We ran DFT-r2SCAN on Mn3Sn2Ge (P6/mmm) and found that its net magnetization is 1.25 μB/atom.

When orthorhombic Na3MoO4 (Pmn21, no. 31) is calculated with r²SCAN+U+rVV10, the net magnetization is 0.00 μB/atom.

When tetragonal Ba2S3 (I41md, no. 109) is calculated with DFT-r2SCAN, the net magnetization is 0.00 μB/atom.

When monoclinic TiV2O4 (C2/m, no. 12) (temperature: 300) is calculated with Boltzmann equation in PET-OMat, on a structure that the potential relaxed and DFT didn't (remark: without scattering by spins), the lattice contribution to the thermal conductivity along b at 300 K (Boltzmann transport, ML interatomic potential) is 9.85 W/m-K and the lattice contribution to the c-axis thermal conductivity at 300 K from Boltzmann transport theory with a machine learning potential (MLP) is 7.71 W/m-K.

We ran r²SCAN+rVV10 on a (31-2)-oriented surface of monoclinic Fe3Co7 (C2/m, no. 12) and found that its E_vac − EF is 4.95 eV.

When tetragonal hafnium silicate (I41/amd, no. 141) (temperature: 300) is calculated with Boltzmann equation in the hybrid HSE06, the direction-averaged lattice thermal conductivity κ_lat at 300 K from the HSE06 phonon BTE is 19.97 W/m-K, the HSE06 Boltzmann-transport lattice thermal conductivity κl along the poorest-conducting direction at 300 K is 18.85 W/m-K, the ratio of maximum to minimum directional lattice thermal conductivity at 300 K from the Boltzmann transport equation with HSE06 is 1.18 and the mean ratio of phonon linewidth to phonon frequency at 300 K from the Boltzmann equation with HSE06 force constants is 1.00 %. Measurements on it find a thermal conductivity of 13.3 W/(m K) (polycrystal, 97.6% dense, 303 K, laser flash and hot disk).

We ran DFT-HSE06 on tetragonal Ba3SnN (P4/mmm, no. 123) and found that its calculated band gap Eg is 0.00 eV.

When cubic barium fluoride (Fm-3m, no. 225) is calculated with DFT-r2SCAN, the lattice contribution to the thermal conductivity at 300 K, maximized over direction (Boltzmann equation, r2SCAN functional) is 7.96 W/m-K.

When Mg3HgTe4 (P-43m) is calculated with DFT-r2SCAN, the average volume per atom is 34.1 Å³/atom.

When a (100)-oriented surface of gamma-Nb4N3 is calculated with DFT-r2SCAN, the surface energy γ is 1.76 J m⁻².

We ran DFT-r2SCAN on a (111)-oriented surface of orthorhombic Pd4Te (Fdd2, no. 43) and found that its surface energy γ is 1.04 J m⁻².

When a (20-23)-oriented surface of hcp thulium (P63/mmc, no. 194) is calculated with r²SCAN+rVV10 (remark: perhaps lowered by a distortion), the surface energy γ is 1.32 J m⁻².